We ran r2SCAN on ordered Hg0.5Mg0.5Se0.75Te0.25 (space group P-4m2, no. 115) (+1.6% biaxial strain in the (100) plane, other dimensions held) and found that its lowest optical phonon at the zone centre (negative if imaginary) is 14.63 cm⁻¹.
We ran PBEsol on ZnTaPt2 (space group Pmm2, no. 25) and found that its energy of formation is -0.53 eV per atom.
We ran rVV10 on ZrRuCl6 (space group P31m, no. 157) (remark: without LO-TO splitting) and found that its top optical phonon is 326 cm⁻¹.
When Ta4CN3 (space group Pm, no. 6) is calculated with MACE-MPA-0 (machine-learned potential), the energy of formation is -0.81 eV per atom.
When Cu2AlTlSe4 (space group I-4, no. 82) is calculated with PET-OMAD-S (machine-learned potential), the energy of formation is -0.39 eV per atom.
When V4S5Te3 (space group P3m1) is calculated with rVV10, the lowest optical phonon at the zone centre (negative if imaginary) is -95.40 cm⁻¹.
We ran HSE06 on Sr2SnO4 (space group Cmce, no. 64) (at 10 GPa) and found that its calculated band gap is 5.36 eV. When Sr2SnO4 (Cmce) at ambient pressure is measured, the optical gap is 4.6 eV (roughly, at an unstated temperature, by optical absorption).
When K2AcLuSe4 (space group P2/m, no. 10) is calculated with r2SCAN, the energy of formation is -2.01 eV per atom.
When Ba2AlTaO6 (space group Fm-3m, no. 225) is calculated with PBEsol, the static permittivity is 23.6.
When Ca4AuGa (space group P4/mmm, no. 123) is calculated with PBEsol, the resistivity times mean free path, ρλ (along c) is 20.94 10⁻¹⁶ Ω m².
When Ti6AgSn2 (space group P-62m, no. 189) is calculated with optB86b-vdW, the energy of formation is -0.14 eV per atom.
When ordered Hg0.8Zn0.2S (space group R3m, no. 160) is calculated with Stillinger-Weber (force field) (remark: without LO-TO splitting), the top optical phonon is 442 cm⁻¹.
When RbZnAlBr6 (space group P312, no. 149) is calculated with r²SCAN+D3(BJ)+SOC, the mean electron mass is 0.39 electron masses.
We ran r²SCAN+D3(BJ)-ATM on ordered Rb0.6K0.4I (space group Immm, no. 71) and found that its volume is 45.4 Å³ per atom.
When TiPt3 (space group I4/mmm, no. 139) is calculated with PBEsol, the lowest optical phonon at the zone centre (negative if imaginary) is 106.3 cm⁻¹.
When CaY2Ag2Au (space group I4mm) is calculated with optB86b-vdW, the density of states within about 0.4 eV of the Fermi level is 0.698 states/eV per atom.